First-principles data

Task: estimate the LDA (VWN) result for rhombohedral GaAgNiSr (R3m).
Answer: density of states within about 0.2 eV of the Fermi level 0.546 states/eV per atom and mean Fermi velocity 5.838 10⁵ m/s

Q: What does LDA give for CdCuVO4 (Cm) (remark: doubtful: it includes the strain energy of another functional's geometry)?
A: The energy of formation is -1.61 eV/atom.

Q: What does r²SCAN+D3(BJ)+SOC give for orthorhombic Pt2Nb (Immm) (+1.5% shear deformation between [100] and [001])?
A: The density of states within about 0.2 eV of the Fermi level is 0.518 states/eV per atom, the mean Fermi velocity is 6.226 10⁵ m/s, the energy relative to the unstrained cell is 0.944 meV/atom and the shear stress is 1.272 GPa.

Task: estimate the rigid-ion Morse (force field) result for BaCa2O3 (Immm).
Answer: volume 17.0 Å³/atom

Q: What does HSE06 give for tetragonal Mg4RbP2Sb (P4/mmm) (in the RbMg4P2As lattice)?
A: The calculated smallest direct gap is 1.659 eV.

Task: estimate the vdW-DF result for cubic Ni2Mo (Fd-3m).
Answer: bulk modulus 204 GPa

Task: estimate the r²SCAN result for tetragonal K3RbPo2 (P-4m2).
Answer: highest zone-centre vibration of the computed cell 123.2 cm⁻¹ and energy of mixing from K2Po and Rb2Po in the Fm-3m structure 4.599 meV/atom

Q: What does HSE06 give for tetragonal BaS3 (P-42_1m) ((001) plane strained biaxially by +0.5%)?
A: The lattice constant a is 6.934 Å, the lattice constant c is 4.194 Å, the density is 3.846 g/cm³, the mean distance to the nearest neighbour is 2.351 Å, the shortest distance from S to its first shell of neighbours is 2.058 Å and the longest distance from S to its first shell of neighbours is 2.058 Å.
Experiment gives unstrained BaS3 (P-421m) a = 6.871, c = 4.168 Å (single crystal, X-ray diffraction) and a density of 3.94 g/cm³.

Task: estimate the EAM (force field) result for tetragonal NiWTi2 (P4/mmm) (remark: without LO-TO splitting).
Answer: top optical phonon 260 cm-1

Task: estimate the LDA result for chalcopyrite MgSiN2.
Answer: volume 10.4 Å³/atom

Q: What does r²SCAN give for orthorhombic AlGaZnSc (Pmmm)?
A: The lowest optical phonon at the zone centre (negative if imaginary) is 124.3 cm⁻¹.

Task: estimate the MS-PBEl result for trigonal SnTlYI6 (P312) (remark: doubtful).
Answer: hole mass (harmonic mean over directions) 4.204 m_e

Q: What does r²SCAN give for monoclinic Ga2MgSe2Te2 (C2)?
A: The mean distance from Se to its 3 nearest neighbours is 2.496 Å.

Task: estimate the r²SCAN+D3(BJ) result for orthorhombic TiS3 (Cmcm) ((010) plane strained biaxially by +0.75%).
Answer: lowest optical phonon at the zone centre (negative if imaginary) 72.10 cm⁻¹

Task: estimate the PBEsol result for hexagonal NiNbB (P-62m).
Answer: volume 10.8 Å³/atom
Experimentally, NiNbB (Cmcm) has a volume of 11.41 Å³/atom (diffraction).

Task: estimate the rev-vdW-DF2 result for tetragonal Al6IrRuFe4 (I4/mmm).
Answer: density of states within about 0.4 eV of the Fermi level 0.888 states/eV per atom, spin polarisation near the Fermi level -47.49 % and largest spin moment on one atom 0.759 μB